Within DFT-LDA, a sheet of Hf3Se5Te [R3] (2 layers) (remark: doubtful) is found to have an ionisation energy of 5.37 eV.
CdZnSeTe [P3m1] was studied in HSEsol, where its calculated direct gap E$_g$,dir equals 0.699 eV.
Within DFT (PBEsol), Ti$_2$TaNi$_3$Ge$_3$ [Amm2] is found to have a ΔE$_f$ of -0.63 eV/atom.
Within MACE-MPA-0 (machine-learned potential), the (110) surface plane of NaAgO [F$\bar{4}$3m] (9.9 Å thick film) is found to have a surface formation energy of 0.24 J/m^2.
pyrite FeS$_2$ was studied in DFT-LDA, where its a-axis length equals 5.286 Å, its crystallographic density D$_x$ equals 5.394 g/cc, its average nearest-neighbor distance equals 2.183 Å and its minimum interatomic distance equals 2.173 Å. Experiment gives it a = 5.407 Å (pyrite, 299 K) and a density of 5.02 g/cm³ (pyrite, specific gravity).
The (11-20) surface of CuPt-ordered GaInAs2 [R3m] (4.2 Å film) was studied in MACE-MPA-0 (machine-learned potential), where its surface formation energy equals 0.42 J/m^2.
A free-standing 2D crystal of Hf$_2$Zr$_2$SeS$_3$Te$_4$ was studied in DFT (PBEsol), where its E$_{mix}$ (reference: HfZrSe$_2$Te$_2$ and HfZrS$_2$Te$_2$ sheets of the same type) equals 0.454 meV atom⁻¹.
Within DFT (PBE), the (001) surface plane of B31 NiSi (8.4 Å thick film) is found to have a vacuum work function of 4.53 eV. As measured, NiSi (Pnma) has a work function of 4.82 eV.
Sn substituting for Si in tetragonal WSi2 [I4/mmm] (1 in 18) was studied in DFT (PBE), where its substitution energy equals 2.28 eV.
Au at the Ag position (next to 12 Ag) in Ag$_3$Cu$_2$In [P$\bar{6}$m2] (1 of 12 replaced) was studied in r2SCAN meta-GGA, where its near-Fermi-level density of states (DOS, window half-width ≈ 0.4 eV) equals 0.273 states/eV per atom.
Within r²SCAN+D3(BJ), Bi at the Se position in ZrTiS$_3$Se [P3m1] (1 of 4 replaced) is found to have an a-axis length of 3.544 Å, a length of lattice vector c of 11.94 Å, an average distance from the impurity site to the 3 nearest atoms of 3.083 Å and a lattice volume change on a per-atom basis of 0.535 %.
Within DFT (PBEsol), HfTiO4 [Pc] (remark: doubtful: the pseudopotential, basis or grid may have caused an error) is found to have a crystallographic density D$_x$ of 7.458 g/cc, an a-axis length of 4.942 Å, a unit-cell parameter b of 4.957 Å, a length of lattice vector c of 5.314 Å and an average distance d$_{avg}$ from Hf to the 7 nearest atoms of 2.133 Å. Experimentally, HfTiO4 (Pbcn) has a density of 7.21 g/cm³.
Within MACE-MPA-0 (machine-learned potential), CdHfO$_3$ [R3c] is found to have an atomic volume of 13.0 Å³ per atom.
GeBi$_2$Te$_4$ [R3m] was studied in rev-vdW-DF2, where its a-axis length equals 4.354 Å, its length of lattice vector c equals 41.67 Å, its crystallographic density D$_x$ equals 7.289 g/cc, its average nearest-neighbor distance equals 3.041 Å and its average interlayer spacing equals 13.89 Å. When GeBi2Te4 (hexagonal, R-3m) is measured, the density is 7.54 g/cm³ (experimental density).
Within optB88-vdW, the (110) surface plane of bcc Ta (13.9 Å thick film) is found to have a calculated energy gap of 0.00 eV. In the lab, bulk Ta (Im-3m) shows a band gap of 0 eV (a metal, no gap).
A free-standing 2D crystal of orthorhombic GeS [Pnma] (2L) was studied in DFT-LDA, where its EA equals 3.90 eV. As measured, GeS (Pnma) has an electron affinity of 4.11 eV (photoemission ionisation energy minus band gap).
Within PET-MAD-S 1.6 (machine-learned potential), Zr$_4$Ti$_2$NbMoSi$_8$ [Cm] is found to have a ΔE$_f$ of -0.78 eV/atom.
Within SevenNet-0 (machine-learned potential), Al at the Ge position (site 1 of 2) in HfZrGe$_2$O$_8$ [I$\bar{4}$m2] (1 of 6 replaced) is found to have a substitution energy of -1.45 eV.
Within DFT-LDA, the (11-20) surface of GeSiC2 [R3m] (9.5 Å film) (remark: doubtful: it includes the strain energy of another functional's geometry) is found to have a surface formation energy of 2.16 J/m^2.
The (100) surface plane of GeTe [Pnma] (18.0 Å thick film) was studied in PBE+SOC, where its calculated energy gap equals 0.58 eV. Experiment gives bulk GeTe (R3m) an optical gap of 0.8 eV (crystalline, approximate absorption edge, probably Burstein-shifted above the true gap).
Within DFT (PBEsol), the neutral P vacancy in cristobalite-like BPO$_4$ (calculated in a cell of 30 atoms) is found to have a net μ$_{spin}$ per cell of 1 μB and a highest spin magnetic moment among all atomic sites of 0.194 μB.
Within DFT-LDA, a neutral native B interstitial in MnB$_2$ [P6/mmm] (24-atom supercell, B-rich conditions) (remark: doubtful: it includes the strain energy of another functional's geometry) is found to have an E$_{form}$ of 3.36 eV.
The (100) surface plane of TiO$_2$(B) [C2/m] (5.8 Å thick film) was studied in PBE+U, where its EA equals 4.33 eV. In the lab, TiO2 (phase not stated) shows an electron affinity of 3.9 eV.
A free-standing 2D crystal of PbBr$_2$ [Pnma] (2L) was studied in DFT-LDA (remark: doubtful), where its hole eff. mass (directional harmonic avg.) equals 1.134 m_0.
Within MACE-MPA-0 (machine-learned potential), monoclinic BaBiO$_3$ [C2/m] is found to have an atomic volume of 17.2 Å³ per atom. Experiment gives it a volume of 16.42 Å³/atom (diffraction).
The (100) surface of Cd3F2Br4 [I4/mmm] (7.9 Å film) was studied in DFT (PBEsol), where its surface formation energy equals 0.10 J/m^2.
Within DFT (PBEsol), the (10$\bar{1}$0) surface plane of LaPd$_2$In [P6$_3$/mmc] (8.0 Å thick film) is found to have a vacuum work function of 3.44 eV.
Within HSE06@PBE, the (11-20) surface of MgZnTe2 [P3m1] (6.6 Å film) is found to have an EA of 3.08 eV.
Within LAK, the (100) surface plane of rutile GeO$_2$ [P4$_2$/mnm] (4.5 Å thick film) (remark: doubtful: it includes the strain energy of another functional's geometry) is found to have a surface formation energy of 1.20 J/m^2.
Ga$_4$AlP$_4$N [Cm] was studied in DFT (PBEsol), where its effective mass of electrons equals 0.12 m_0.
Within HSE06@PBE, Al$_5$Ga$_3$Te$_2$Se$_3$S$_3$ [P3m1] is found to have a calculated energy gap of 1.18 eV.
InGaS$_2$ [R3m] was studied in PBE+D3(BJ), where its atomic volume equals 23.7 Å³ per atom.